{"formula": "Mo2NP", "sg": "P-6m2", "xc": "DFT (PBEsol)", "volume per atom [Å3/atom]": 11.9}
{"formula": "PbSnSe2", "sg": "R-3m, rhombohedral", "xc": "DFT-LDA", "volume per atom [Å3/atom]": 27.2}
{"formula": "BaPbF4", "sg": "P4/mmm, tetragonal", "xc": "DFT-LDA", "volume per atom [Å3/atom]": 17.4}
{"formula": "PtS", "sg": "P42/mmc, tetragonal", "case": "+1% uniaxial strain parallel to [001]", "xc": "DFT (PBEsol)", "volume per atom [Å3/atom]": 18.3, "measured": "unstrained PtS (P42/mmc): volume = 18.36 Å³/atom (diffraction)"}
{"formula": "layered LiCoO2", "sg": "R-3m", "case": "-0.75% biaxial strain in the (0001) plane", "xc": "PET-OMAD-S (machine-learned potential)", "volume per atom [Å3/atom]": 7.8, "measured": "unstrained LiCoO2 (R-3m): volume = 8.04 Å³/atom (298 K, diffraction)"}
{"formula": "CuAl3", "sg": "I4/mmm, tetragonal", "xc": "r2SCAN meta-GGA", "volume per atom [Å3/atom]": 14.7}
{"formula": "TiTaNb2C4", "sg": "P4/mmm, tetragonal", "xc": "DFT (PBEsol)", "volume per atom [Å3/atom]": 10.7}
{"formula": "AlBN2", "sg": "P3m1, trigonal", "case": "-1.2% (10-10) biaxial strain", "xc": "DFT (PBE)", "volume per atom [Å3/atom]": 8.2}
{"formula": "Zr2Ni", "sg": "I4/mcm, tetragonal", "case": "at a pressure of 3 GPa", "xc": "EAM (force field)", "volume per atom [Å3/atom]": 17.4, "measured": "Zr2Ni (I4/mcm) at ambient pressure: volume = 18.32 Å³/atom (diffraction)"}
{"formula": "δ-HfN", "case": "+2.4% (110) biaxial strain", "xc": "PET-MAD-S 1.6 (machine-learned potential)", "volume per atom [Å3/atom]": 12.0, "measured": "unstrained HfN (Fm-3m): volume = 11.53 Å³/atom (diffraction)"}
{"formula": "B6O", "sg": "R-3m, rhombohedral", "xc": "PET-OMat-S (machine-learned potential)", "volume per atom [Å3/atom]": 7.4, "measured": "volume = 7.37 Å³/atom (diffraction)"}
{"formula": "B2 MoW", "sg": "Pm-3m", "xc": "LAK", "volume per atom [Å3/atom]": 16.4}
{"formula": "C15 YIr2", "xc": "DFT-LDA", "volume per atom [Å3/atom]": 17.1, "measured": "volume = 17.75 Å³/atom (diffraction)"}
{"formula": "ordered W0.5Mo0.5Ge0.5Si0.5", "sg": "Pmm2, orthorhombic", "xc": "vdW-DF2", "volume per atom [Å3/atom]": 16.8}
{"formula": "MgO", "sg": "Fm-3m", "xc": "revTPSS", "volume per atom [Å3/atom]": 9.4, "measured": "volume = 9.35 Å³/atom (300 K, diffraction)"}
{"formula": "TiCd", "sg": "P4/nmm, tetragonal", "case": "+3% (001) biaxial strain", "xc": "vdW-DF-C09", "volume per atom [Å3/atom]": 18.5, "measured": "unstrained TiCd (P4/nmm): volume = 18.88 Å³/atom (diffraction)"}
{"formula": "GaAs", "xc": "PET-OMat-S+D3(BJ) (machine-learned potential)", "volume per atom [Å3/atom]": 23.0, "measured": "volume = 22.59 Å³/atom (diffraction)"}
{"formula": "Li8SnO6", "sg": "R-3, rhombohedral", "xc": "PET-MAD-S 1.6 (machine-learned potential)", "volume per atom [Å3/atom]": 8.7, "measured": "volume = 8.77 Å³/atom (diffraction)"}
{"formula": "NiB", "sg": "Cmcm, orthorhombic", "case": "-3.6% (100) biaxial strain", "xc": "r2SCAN meta-GGA", "volume per atom [Å3/atom]": 7.6, "measured": "unstrained NiB (Cmcm): volume = 8.02 Å³/atom (diffraction)"}
{"formula": "delafossite AgInO2", "sg": "R-3m", "case": "at 4 GPa", "xc": "SCAN", "volume per atom [Å3/atom]": 14.3, "measured": "AgInO2 (R-3m) at ambient pressure: volume = 14.63 Å³/atom (diffraction)"}
{"formula": "TaSiC2", "sg": "P3m1, trigonal", "xc": "PET-MAD-S 1.6 (machine-learned potential)", "volume per atom [Å3/atom]": 12.2}
{"formula": "Al4AsP3", "sg": "P-43m", "xc": "PET-OMat-S (machine-learned potential)", "volume per atom [Å3/atom]": 21.5}
{"formula": "wurtzite ZnO", "sg": "P63mc", "case": "-0.75% biaxial strain in the (0001) plane", "xc": "DFT (PBEsol)", "volume per atom [Å3/atom]": 11.7, "measured": "unstrained ZnO (P63mc): volume = 11.90 Å³/atom (298 K, diffraction)"}
{"formula": "bcc Na", "case": "-1% (110) biaxial strain", "xc": "EAM (force field)", "volume per atom [Å3/atom]": 39.0, "measured": "unstrained Na (Im-3m): volume = 39.49 Å³/atom (293 K, diffraction)"}
{"formula": "half-Heusler ScNiSb", "case": "-1.2% uniaxial strain parallel to [001]", "xc": "PET-OMat-S+D3(BJ) (machine-learned potential)", "volume per atom [Å3/atom]": 18.1}
{"formula": "B1 LiCl", "xc": "PET-OMAD-S (machine-learned potential)", "volume per atom [Å3/atom]": 16.2, "measured": "volume = 17.00 Å³/atom (diffraction)"}
{"formula": "kotulskite (PdTe)", "sg": "P63/mmc, hexagonal", "case": "+0.75% (0001) biaxial strain", "xc": "DFT-LDA", "volume per atom [Å3/atom]": 20.6, "measured": "unstrained PdTe (P63/mmc): volume = 21.17 Å³/atom (diffraction)"}
{"formula": "antifluorite Li2Te", "sg": "Fm-3m, cubic", "case": "+1.2% uniaxial strain parallel to [111]", "xc": "PET-OMAD-S+D3(BJ) (machine-learned potential)", "volume per atom [Å3/atom]": 20.9, "measured": "unstrained Li2Te (Fm-3m): volume = 22.93 Å³/atom (diffraction)"}
{"formula": "TiAgIn2", "sg": "P3m1, trigonal", "xc": "r2SCAN meta-GGA", "volume per atom [Å3/atom]": 20.8}
{"formula": "Ir", "case": "-1.5% (001) biaxial strain", "xc": "PET-MAD-S 1.6 (machine-learned potential)", "volume per atom [Å3/atom]": 14.0, "measured": "unstrained Ir (Fm-3m): volume = 14.15 Å³/atom (diffraction)"}
{"formula": "rock-salt PbSe", "sg": "Fm-3m", "xc": "DFT-LDA", "volume per atom [Å3/atom]": 28.2, "measured": "volume = 28.71 Å³/atom (diffraction)"}
{"formula": "B2 RuGa", "xc": "RPBE", "volume per atom [Å3/atom]": 14.2, "measured": "volume = 13.64 Å³/atom (diffraction)"}